First-principles data

Within r2SCAN+U, α-ferrous sulphate (Cmcm) is found to have a volume of 12 Å³/atom. Experimentally, FeSO4 (Pnma) has a volume of 11.81 Å³/atom (293 K, diffraction).
Within DFT-r2SCAN, Sr41Zn19 (P2/m) is found to have a volume of 40 Å³/atom.